First-principles data

CsCl-type LaAg was studied in AM05, where its V/N equals 26.6 Å^3/atom. Experiment gives LaAg (Pm-3m) a volume of 26.58 Å³/atom (diffraction).